* IrNiPb₄ in P4/mmm, no. 123: r2SCAN electronic DOS in a window of about ±0.2 eV centered on the Fermi energy 0.435 states/eV per atom
* ordered Sc₀.₅In₀.₅N in P3m1, no. 156, -1.5% uniaxial strain along [1-100]: r2SCANh calculated bandgap 2.4 eV
* RbCuS in Cmcm: r2SCAN electron effective mass m* 0.53 m0
* CdScAsSe in R3m, no. 160, on the lattice of CdYAsSe: r2SCAN softest optical mode frequency at q = 0 (negative if unstable) 48.40 cm⁻¹, average ε∞ 7.088, mean long-wavelength refractive index 2.662, optical birefringence (extraordinary minus ordinary) 0.152
* LiZrRuAs in F-43m: r2SCAN harmonic mean of the directional hole effective masses 0.630 m0
* ordered Mg₀.₄Cd₀.₆S in R3̄m, no. 166, +2% biaxial strain in the (10-10) plane, other dimensions held: r2SCAN (remark: without LO-TO splitting) highest-frequency Γ mode without LO–TO splitting 351 cm⁻¹
* Ru2CuAl in P4/mmm: AM05 softest optical mode frequency at q = 0 (negative if unstable) 46.31 cm⁻¹
* NaK2I3 in I4/mmm: PBEsol (remark: without LO-TO splitting) highest-frequency Γ mode without LO–TO splitting 123 cm⁻¹
* Hf2WPd in P4/mmm, +3% uniaxial strain along [110]: r2SCAN mean ε_trans -0.919 %
* ilmenite-type LiNbO3 in R-3: HSE06 (remark: without LO-TO splitting) highest-frequency Γ mode without LO–TO splitting 810 cm⁻¹ [measured: highest zone-centre phonon 738 cm⁻¹ (powder, Raman scattering)]
* SrRu₂GeAs in I4mm, no. 107, +2% biaxial strain in the (001) plane: r2SCAN electronic DOS in a window of about ±0.2 eV centered on the Fermi energy 0.466 states/eV per atom, energy relative to the unstrained structure 10.73 meV atom⁻¹, mean in-plane stress (negative in compression) 4.489 GPa
* CdZn₅S₃Se₃ in P3m1, no. 156: PBEsol+D3 harmonic mean of the directional hole effective masses 0.341 m0
* CoPd in P4/mmm: RPA@PBEsol (remark: not the ground state; doubtful: it includes the strain energy of another functional's geometry) enthalpy of formation 0.1 eV per atom
* La2CoIrGe2 in P-4m2: HSE06 electronic DOS in a window of about ±0.4 eV centered on the Fermi energy 0.493 states/eV per atom, spin polarization around the Fermi energy 12.91 %, maximum spin magnetic moment on a single atom 1.780 Bohr magnetons
* AgIn₂BiI₆ in R3, no. 146: vdW-DF3-opt2 enthalpy of formation -0.7 eV per atom
* CuSi2P3 in Imm2, -1% biaxial strain in the (100) plane: mBEEF volume 17 Å³ per atom
* Ga₃SbN₃As in P3m1, no. 156: MACE-MPA-0 (machine-learned potential) volume 16 Å³ per atom
* Ni₂Si₃ in P6₃/mmc, no. 194: PBEsol calculated bandgap 0.0 eV
* MoPt2Zn in P4/mmm, on the lattice of MoRh2Zn: LDA (VWN) electronic DOS in a window of about ±0.2 eV centered on the Fermi energy 0.630 states/eV per atom, average Fermi velocity 4.010 10⁵ m/s
* ordered Ba₀.₈Ca₀.₂Te in I4/mmm, no. 139, +2.4% biaxial strain in the (110) plane, other dimensions held: PBEsol energy relative to the unstrained structure 11.71 meV atom⁻¹, mean in-plane stress (negative in compression) 1.822 GPa
* ordered Ga₀.₇₅Al₀.₂₅N in I4̄2m, no. 121, -3% uniaxial strain along [001]: CHGNet 0.3.0 (machine-learned potential) softest optical mode frequency at q = 0 (negative if unstable) 169.0 cm⁻¹
* Cu₂SnS₃ in Imm2, no. 44, -2% biaxial strain in the (001) plane: PBEsol+D3(BJ) electronic DOS in a window of about ±0.2 eV centered on the Fermi energy 0.057 states/eV per atom
* MgTiAuLi in F4̄3m, no. 216: PET-MAD-S 1.6 (machine-learned potential) bulk elastic modulus 83 GPa
* Mo₆IrCu in P4/mmm, no. 123: HSEsol calculated bandgap 0.0 eV
* Fe₂AlGe in Fm3̄m, no. 225: PBEsol+SOC magnetization M 0.1 μB per atom
* LaLuSe₃ in Pnma, no. 62: HSE06 calculated bandgap 2.7 eV
* ordered Ga₀.₆₂₅Al₀.₃₇₅Sb in P3m1, no. 156: PBEsol softest optical mode frequency at q = 0 (negative if unstable) 22.06 cm⁻¹, mean phonon thermal conductivity κph at a temperature of 300 K 21.88 W/m·K, κL (⊥ c, 300 K) 24.09 W/m·K, lattice thermal conductivity in the c direction at 300 K 17.46 W/m·K, average lattice thermal conductivity of the isotopically pure crystal at 300 K 22.27 W/m·K
* Y2Ag2SeS3 in Cm: HSE06 calculated bandgap 2.9 eV
* K₃CdH₅ in I4/mcm, no. 140: PBEsol static k value 9
* Cd₄PbS₄Se in R3m, no. 160, on the lattice of Cd4HgS4Se: PBEsol calculated bandgap 1.1 eV
* W₂TaMo₃ in P4mm, no. 99: PBEsol (remark: without LO-TO splitting) highest-frequency Γ mode without LO–TO splitting 267 cm⁻¹
* BaO₃ in Aea2, no. 41, at 5 GPa: PBEsol average ε∞ 3.406, mean long-wavelength refractive index 1.845